Computed values

With PBE, we obtain for BiO(IO3) (space group Pca21) a heat of formation of -0.73 eV per atom.
Calculations on C15 ZrCo2 (space group Fd-3m) with PET-OMat (a learned potential that was trained on PBE), at its own relaxed structure and not DFT's yield a heat of formation of -0.33 eV per atom. In the lab, ZrCo2 (Fd-3m) shows a formation enthalpy of -107 kJ/mol (298 K, direct synthesis calorimetry).
With r2SCAN+D3, we obtain for GdAl2 (space group Fd-3m) a heat of formation of -0.58 eV per atom.
Calculations on Gd4GaSbS9 (space group Aea2) with HSE06+D3 yield a heat of formation of -1.82 eV per atom.